First-principles data

According to DFT (r2SCAN), orthorhombic CuIrEu (space group Imma, No. 74) has an atomic volume of 17.7 A^3/atom.
Experiment gives MgMnO3 (R-3) an ordered moment of 2.527 μB (for Mn, 3 K, powder neutron diffraction). At the DFT (PBE) level, MgMnO3 (space group R-3) shows a largest local moment of 2.39 Bohr magnetons, a magnetisation μ<sub>0M</sub> of 0.00 T and an energy change from FM to the most stable non-FM ordering of -16 meV per magnetic atom.
According to DFT (r2SCAN), orthorhombic Fe<sub>2</sub>TiSi<sub>2</sub> (space group Pbcm, No. 57) has a mass density of 5.80 g/cm^3, an energy above the lowest-energy combination of other phases of -9 meV/atom, an E<sub>coh</sub> of 5.18 eV atom⁻¹ and a DOS(E<sub>F</sub>) of 0.53 per eV per atom.
At the r2SCAN+U, with Eu²⁺ and U = 5 eV level, tetragonal EuSrS<sub>2</sub> (space group P4/mmm, No. 123) shows an E<sub>g</sub> (r2SCAN+U, 4f electrons included) of 1.22 eV.
According to DFT (r2SCAN), tetragonal Ir<sub>11</sub>Ni<sub>4</sub>Nb<sub>3</sub>Ti<sub>2</sub> (space group P4/mmm, No. 123) has an atomic volume of 13.9 A^3/atom.
In experiments on RbBr (Fm-3m), the formation enthalpy is -389 kJ/mol (298 K). According to r2SCAN+rVV10, rock salt rubidium bromide has a formation energy per atom of -1.98 eV atom⁻¹.
At the DFT (r2SCAN) level, cubic OsY (space group Pm-3m, No. 221) shows a formation energy per atom of 0.00 eV atom⁻¹.
According to DFT (PBE), tetragonal AuCsCl<sub>2</sub>F (space group I4/mmm, No. 139) has a calculated direct gap E<sub>g</sub>^dir of 0.40 eV.
According to DFT (r2SCAN), orthorhombic CrLiSe<sub>2</sub> (space group Cmmm, No. 65) has a mass density of 4.87 g/cm^3, an E<sub>coh</sub> of 3.59 eV atom⁻¹ and a DOS(E<sub>F</sub>) of 0.106 per eV per atom.
At the DFT (r2SCAN) level, cubic OsAlPb<sub>2</sub>O<sub>6</sub> (space group Fm-3m, No. 225) shows a formation energy per atom of -1.68 eV atom⁻¹.
According to DFT (r2SCAN), tetragonal Nb<sub>2</sub>Tl<sub>2</sub>F<sub>11</sub> (space group I4/mmm, No. 139) (remark: the magnetic order is undecided) has a magnetic moment of 0.07 Bohr magnetons per atom.
At the DFT (r2SCAN) level, tetragonal MoKF<sub>3</sub> (space group I4/mcm, No. 140) shows a calculated band gap E<sub>g</sub> of 1.49 eV.
As measured, MgWO4 (monoclinic, P2/c) has a formation enthalpy of -1533.9 kJ/mol (298 K). According to DFT (PBE), monoclinic magnesium wolframate (space group C2/m, No. 12) has a formation energy per atom of -2.44 eV atom⁻¹.
At the hybrid DFT (HSE06) level, monoclinic Li<sub>2</sub>NaF<sub>6</sub> (space group C2/m, No. 12) shows a calculated band gap E<sub>g</sub> of 3.40 eV.
At the r2SCAN+U level, cubic VMnSr<sub>2</sub>O<sub>6</sub> (space group Fm-3m, No. 225) shows an atomic volume of 11.6 A^3/atom.
According to DFT (PBE), TiNbCSe (space group P63mc) (no spin) has a mass density of 6.81 g/cm^3, an E<sub>coh</sub> of 6.59 eV atom⁻¹ and a DOS(E<sub>F</sub>) of 0.37 per eV per atom.
According to DFT (PBE), hexagonal potassium chromite (space group P6<sub>3</sub>/mmc, No. 194) has a largest local moment of 2.38 Bohr magnetons, a magnetisation μ<sub>0M</sub> of 0.00 T and an energy change from FM to the most stable non-FM ordering of -25.2 meV per magnetic atom.
At the r2SCAN+U level, triclinic Ni<sub>2</sub>K<sub>2</sub>F<sub>9</sub> (space group P1, No. 1) shows a formation energy per atom of -2.13 eV atom⁻¹.
At the r2SCAN+rVV10 level, monoclinic thorium(IV) selenite (space group C2/m, No. 12) shows a magnetic moment of 0.00 Bohr magnetons per atom.
At the hybrid DFT (HSE06) level, triclinic Lu<sub>2</sub>B<sub>4</sub>O<sub>12</sub>C<sub>2</sub> (space group P-1, No. 2) shows a calculated direct gap E<sub>g</sub>^dir of 5.05 eV.
According to DFT (PBE), orthorhombic ReTaSi (space group Ima2, No. 46) has a modulus of rigidity of 111 GPa and a Young's modulus of elasticity of 291 GPa.
According to r2SCAN+U+rVV10, orthorhombic V<sub>3</sub>O<sub>5</sub>F (space group Pmn2<sub>1</sub>, No. 31) has a formation energy per atom of -2.61 eV atom⁻¹.
According to hybrid DFT (HSE06), rhombohedral FeMnLiF<sub>6</sub> (space group R3, No. 146) has a magnetic moment of 0.00 Bohr magnetons per atom.
At the r2SCAN+rVV10 level, VSe2I2 (space group C2/m) shows a magnetic moment of 0.00 Bohr magnetons per atom.